Computed values

## bismuth selenide Bi$_2$Se$_3$ (Pnma), (0 1 0) face, 6.2 Å thick film
HSE06@PBE results
calculated smallest direct gap: 1.862 eV
experiment: bulk Bi2Se3 (trigonal layered, R-3m): band gap 0.2 eV (optical measurement)

## GeSi$_2$Sn(11$\bar{2}$0) surface (P3m1), H-passivated thin film, t = 6.2 Å
DFT (LDA) results
electron affinity: 3.34 eV

## Fe6Co5Ni (Pmmm), Cu substituting for Fe (next to 6 Co and 2 Ni), 16.7% Cu
DFT-PBEsol results
lattice constant a: 2.803 Å
lattice constant b: 5.594 Å
lattice constant c: 8.385 Å
mean distance from the doped site to its 8 nearest neighbours: 2.459 Å
change in volume per atom: -0.252 %

## lanthanum ruthenium palladium telluride La$_7$RuPdTe$_2$ (Cm)
PET-MAD-S 1.6 (machine-learned potential) results
shear modulus (Hill average): 10.32 GPa
Young's modulus (Hill average): 28.64 GPa
Poisson's ratio (Hill average): 0.388

## titanium molybdenum carbide TiMoC (I$\bar{4}$m2)
DFT-PBE results
volume: 13.0 Å³ per atom

## MoS$_2$Se$_2$W (P3m1), Sb on the Se site (next to 3 W), 1 in every 8 substituted
r2SCAN+rVV10 results
remark: doubtful: the moment doesn't fit the electron count, so bands are partly filled on this k-mesh
net spin moment of the cell: 0.875 μB
largest spin moment on one atom: 0.113 μB

## In2TeS (Pmn21), (100) surface, 6.4 Å film
PET-MAD-S 1.6 (machine-learned potential) results
surface energy: 0.40 J/m²

## Ta$_2$W$_2$Mo intermetallic (I4mm), at a (001) biaxial strain of +3%
PW91 results
density of states within about 0.4 eV of the Fermi level: 0.581 states/eV per atom

## Ge$_3$N$_4$O$_2$Si (P1)
MACE-MPA-0+D3(BJ) (machine-learned potential) results
volume: 13.4 Å³ per atom

## indium gallium antimonide In$_2$Ga$_3$Sb$_5$ (Imm2), (1 0 0) face, 8.9 Å thick film
DFT-r2SCAN results
electron affinity: 3.91 eV

## GeSiO4 (P21212)
rigid-ion Morse (force field) results
volume: 8.9 Å³ per atom

## In2PSb (P3m1), (11-20) surface, 6.6 Å film
DFT-PBEsol results
electron affinity: 4.40 eV

## cobalt nickel silicide CoNiSi$_4$ (C2/m), (0 0 1) face, 19.2 Å thick film
DFT (LDA) results
density of states within about 0.2 eV of the Fermi level: 0.281 states/eV per atom

## In3GaAs2Sb2 (R3m), neutral Ga vacancy, 32-atom cell, from the pure elements
AM05 results
remark: doubtful: it includes the strain energy of another functional's geometry
formation energy: 2.53 eV

## WGeSi (I4mm), (110) surface, 9.3 Å film
PET-MAD-S 1.6 (machine-learned potential) results
surface energy: 1.76 J/m²

## magnesium zinc telluride MgZn$_2$Te$_3$ (Imm2), (1 0 0) face, 10.9 Å thick film
WC results
ionization potential: 5.37 eV